Simulation summary

Calculations on a freestanding sheet of TiSn<sub>2</sub>S<sub>6</sub> (titanium tin sulfide) with PBEsol yield a calculated smallest direct gap of 0.904 eV. With PET-OMAD-S (machine-learned potential), we obtain for orthorhombic MoReS<sub>2</sub>Te<sub>2</sub> [No. 44] (+2% biaxial strain in the (001) plane) a volume of 21.7 Å³/atom. With r2SCAN, we obtain for hexagonal Ge<sub>3</sub>Si [No. 187] (+1% uniaxial strain along [0001]) a volume of 22.2 Å³/atom. Calculations on cubic CoCu intermetallic [No. 221] (at 10 GPa) with PBEsol yield a volume of 10.4 Å³/atom. With PET-OMat-S (machine-learned potential), we obtain for Fe2CoMnB4 [Pm] a lowest optical phonon at the zone centre (negative if imaginary) of 196.4 cm⁻¹. With rigid-ion Morse (force field), we obtain for Zr3TiO8 [C222] (-1.5% biaxial strain in the (100) plane) an energy relative to the unstrained cell of 4.435 meV/atom and a mean in-plane stress, positive in tension of -3.527 GPa. Calculations on tetragonal Al<sub>2</sub>PAs [No. 115] with PBE yield a lowest optical phonon at the zone centre (negative if imaginary) of 123.0 cm⁻¹. With r2SCAN, we obtain for orthorhombic Ba<sub>2</sub>BiTaO<sub>6</sub> (barium bismuth tantalum oxide) [No. 38] an energy of formation of -2.65 eV/atom. With PBEsol, we obtain for TaNbCN [R-3m] (R-3m order with 12% unlike pairs) a density of 11.50 g/cm³, a mean distance to the nearest neighbour of 2.185 Å, a lattice constant a of 3.126 Å and a lattice constant c of 61.42 Å. With PET-MAD-S 1.6 (machine-learned potential), we obtain for tetragonal CuGaSi (copper gallium silicide) [No. 129] a lowest optical phonon at the zone centre (negative if imaginary) of -70.26 cm⁻¹. Calculations on cubic SrSnO<sub>3</sub> (+2% uniaxial strain along [001], other dimensions held) with PBEsol yield a mean electronic relative permittivity of 4.692 and a long-wavelength refractive index (mean over directions) of 2.166. With HSE06@PBE, we obtain for monoclinic HfSnO<sub>4</sub> (hafnium tin oxide) [No. 14] a calculated band gap of 4.36 eV. Calculations on HfTiVN3 [P-3m1] (P-3m1 order with 0% unlike pairs) with PBEsol yield a volume of 9.7 Å³/atom. With PBEsol, we obtain for monoclinic TaNbO<sub>4</sub> (tantalum niobium oxide) [No. 14] (+3.6% biaxial strain in the (100) plane, other dimensions held) a density of states within about 0.4 eV of the Fermi level of 0.451 states/eV per atom, an energy relative to the unstrained cell of 50.68 meV/atom and a mean in-plane stress, positive in tension of 18.48 GPa. With PBEsol, we obtain for trigonal Ga<sub>4</sub>PAs<sub>3</sub> [No. 156] a calculated band gap of 0.63 eV. In experiments on Ga4PAs3 (alloy, F-43m), the band gap is 1.72 eV (film, photoluminescence). Calculations on cubic RuTe<sub>2</sub> with PBE yield a volume of 22.5 Å³/atom. When RuTe2 (Pa-3) is measured, the volume is 21.75 Å³/atom (diffraction). With HSE06@PBE, we obtain for trigonal W<sub>4</sub>SeTe<sub>7</sub> [No. 156] (-1% biaxial strain in the (0001) plane) a calculated smallest direct gap of 1.311 eV. Calculations on monoclinic K<sub>3</sub>GaO<sub>3</sub> (potassium gallium oxide) [No. 12] with PBEsol yield an energy of formation of -1.67 eV/atom. With PBE, we obtain for LaCuSbCl [R3m] (remark: doubtful) a hole mass (harmonic mean over directions) of 1.818 m_e. With r2SCAN, we obtain for tetragonal ZrNbO<sub>4</sub> (zirconium niobium oxide) [No. 115] (+1.5% biaxial strain in the (001) plane) a strain normal to the (001) plane of -0.707 %. With HSE06, we obtain for Hf3ZrS5Se3 [Pm] (+1.5% uniaxial strain along [100]) a calculated smallest direct gap of 1.212 eV. With MACE-MPA-0 (machine-learned potential), we obtain for monoclinic Ru<sub>6</sub>PdNiSi<sub>4</sub> (ruthenium palladium nickel silicide) [No. 6] a bulk modulus of 253 GPa. Calculations on tetragonal SrPbHfTiO<sub>6</sub> [No. 82] with LDA yield an energy of formation of -3.25 eV/atom. With EAM (force field), we obtain for rhombohedral NiCu<sub>3</sub>Al intermetallic [No. 160] a bulk modulus of 85 GPa.